Computed values

Crystal; Space group; Case; Theory; Remark; Calculated energy band gap [eV]; observed
Ge18AsN23; Pm; -; DFT-HSE06; -; 3.30; -
CdCeF6; R-3; -; DFT-HSE06; -; 4.78; -
PtBr2F2; Pmna; -; rev-vdW-DF2; -; 0.59; -
Au3LaO6; C2/c; -; DFT-HSE06; -; 2.88; -
WHgO4; Pbcn; -; DFT-HSE06; -; 3.62; -
TiZr4Ba10S20; I4/m; -; DFT-HSE06; -; 1.20; -
CaSbAsO6; P312; -; G0W0 with spin-orbit coupling; -; 5.99; -
TiHgO3; R3c; -; DFT-HSE06; -; 2.82; -
Zr3TeO8; P1; -; DFT-r2SCAN; -; 3.17; -
CaGeI4; Cmmm; -; DFT-HSE06; -; 2.91; -
CuNa4Cl5; C2/m; -; DFT-HSE06; -; 4.90; -
Mg2BiI; P3m1; -; r2SCAN+rVV10; -; 1.05; -
TaAgS3; Pnma; -; DFT-HSE06; -; 1.34; -
AlMg2LiTe4; I-42m; -; DFT-HSE06; -; 3.35; -
NdYBI2Br6; P1; -; DFT-HSE06; 4f levels left out; 3.52; -
CuBeP; P4/nmm; -; DFT-HSE06; -; 1.27; -
SmCeN2; R-3m; -; DFT-PBEsol; 4f levels left out; 0.00; -
Hf6Sc2Ba9O23F2; I4/mmm; -; DFT-HSE06; -; 4.42; -
Al3CuTeS4; P1; -; DFT-HSE06; -; 3.19; -
ZrScRa2O5F; P4mm; -; DFT-HSE06; -; 4.28; -
MoO3; P212121; -; DFT-HSE06; -; 3.67; MoO3 (orthorhombic alpha-MoO3, Pnma): band gap 3.2 eV
NaCdP; Pnma; -; GW (G0W0 from r2SCAN); -; 0.90; -
Mg4Ba4Li3K5H24; R3m; -; DD-RSH-CAM with spin-orbit coupling; -; 4.56; -
Si3P4; I-42m; -; DFT-HSE06; -; 1.07; -
YLa2O4; R-3m; -; DFT-r2SCAN; -; 0.00; -
LiAlSnF8; P-1; -; DFT-r2SCAN; -; 5.71; -
Cs10Si4Te3; P-42m; -; G0W0 with spin-orbit coupling; -; 2.33; -
wurtzite-derived Mg2SbN3; Cmc2_1; -; r2SCANh; -; 2.71; -
Ce3Ge2Si; Cmcm; -; DFT-HSE06; -; 0.00; -
zinc-blende GeSi; F-43m; start: r²SCAN; GW (G0W0 from r2SCAN); -; 1.25; Si0.5Ge0.5 (alloy, amorphous): optical gap 1.45 eV (film, hydrogenated a-Si,Ge:H, about 50 at.% Ge, glow discharge, Tauc plot)
TeO2; P2_12_12_1; -; r2SCAN+rVV10; -; 3.30; TeO2 (P41212): optical gap 3.5 eV
GaAlSb2; P-4m2; -; an optimally tuned hybrid with spin-orbit coupling; -; 0.93; -